Computed values

HSE06 run on MgMo4Ir5 (P4/mmm), (110) surface, 7.8 Å film (remark: doubtful) finished: DOS within ~0.2 eV of EF = 0.650 states/eV per atom
r²SCAN run on tetragonal U2Pd2Sn (#127) finished: DOS within ~0.2 eV of EF = 1.129 states/eV per atom, spin polarisation in the vicinity of the Fermi level = 42.57 %, maximum spin magnetic moment on a single atom = 2.375 μ_B; vs measured: ordered moment 1.89 μB (for U)
r2SCAN+D3(BJ) run on orthorhombic GeSiCSn (#25) finished: DOS within ~0.2 eV of EF = 0.147 states/eV per atom
WC run on Hf2ZrCoCu2Al3 (Amm2) finished: DOS within ~0.2 eV of EF = 0.727 states/eV per atom
r²SCAN run on MgSc5Ir4 (P4/mmm), (110) surface, 6.6 Å film finished: DOS within ~0.2 eV of EF = 0.680 states/eV per atom
HSE06 run on Sc3BiTe2, (001) film, about 12 Å thick (on the ordered crystal's own axes), with Se for the outermost Te finished: DOS within ~0.2 eV of EF = 0.665 states/eV per atom
PBEsol+SOC run on MoCo2Al (Fm-3m) finished: DOS within ~0.2 eV of EF = 1.207 states/eV per atom, maximum spin magnetic moment on a single atom = 1.101 μ_B, maximum absolute m_orb over all atomic sites = 0.042 μ_B
LDA run on Co3Al (Fm-3m) finished: DOS within ~0.2 eV of EF = 1.402 states/eV per atom, average electron speed at the Fermi level = 1.780 10⁵ m/s, spin polarisation in the vicinity of the Fermi level = -65.90 %, maximum spin magnetic moment on a single atom = 1.553 μ_B
vdW-DF3-opt2 run on monoclinic TiTa2W2Mo4 (#12) finished: DOS within ~0.2 eV of EF = 0.550 states/eV per atom
r²SCAN run on HfTi3Mn2 (P4/mmm), (110) surface, 8.5 Å film finished: DOS within ~0.2 eV of EF = 0.990 states/eV per atom
HSE06 run on orthorhombic Ni3CuAl2 (#65), (100) surface, 5.2 Å thick film finished: DOS within ~0.2 eV of EF = 0.446 states/eV per atom
r²SCAN run on tetragonal Fe4Al3 (#139), (101) surface, 8.7 Å thick film finished: DOS within ~0.2 eV of EF = 0.535 states/eV per atom, spin polarisation in the vicinity of the Fermi level = -35.03 %, maximum spin magnetic moment on a single atom = 3.011 μ_B
GGA-PBEsol run on tetragonal V3Cr2Ru (#123), (110) surface, 8.2 Å thick film finished: DOS within ~0.2 eV of EF = 1.044 states/eV per atom
vdW-DF run on tetragonal Co2AgCu (#139), (100) surface, 7.1 Å thick film finished: DOS within ~0.2 eV of EF = 1.244 states/eV per atom, spin polarisation in the vicinity of the Fermi level = -78.58 %, maximum spin magnetic moment on a single atom = 1.852 μ_B
HSE06 run on Lu2Ni2In (P4/mbm), (100) surface, 7.2 Å film (remark: doubtful) finished: DOS within ~0.2 eV of EF = 0.465 states/eV per atom
GGA-PBEsol run on hexagonal Sc2Zn3Al (#194), (10-10) surface, 9.1 Å thick film finished: DOS within ~0.2 eV of EF = 1.002 states/eV per atom
GGA-PBEsol run on Heusler HfNi2Al (Fm-3m), (110) surface, 6.4 Å film finished: DOS within ~0.2 eV of EF = 0.552 states/eV per atom
r²SCAN run on orthorhombic CaRu2CP (#63), (100) surface, 3.8 Å thick film finished: DOS within ~0.2 eV of EF = 0.585 states/eV per atom
r²SCAN run on orthorhombic Ca2Ni (#63) finished: DOS within ~0.2 eV of EF = 0.696 states/eV per atom
LDA+SOC run on cubic UGe3 (#221), (111) surface, 7.2 Å thick film finished: DOS within ~0.2 eV of EF = 1.995 states/eV per atom
HSE06 run on orthorhombic Sr3MgIn (#63), (001) surface, 11.5 Å thick film finished: DOS within ~0.2 eV of EF = 0.555 states/eV per atom
WC run on tetragonal La3Ag2Zn (#123) finished: DOS within ~0.2 eV of EF = 1.065 states/eV per atom
r2SCAN+D3(BJ)-ATM run on tetragonal LaPd4Sn2 (#140), (101) surface, 14.6 Å thick film finished: DOS within ~0.2 eV of EF = 0.490 states/eV per atom
r²SCAN run on monoclinic Mg8In3 (#12), (001) surface, 11.1 Å thick film finished: DOS within ~0.2 eV of EF = 0.484 states/eV per atom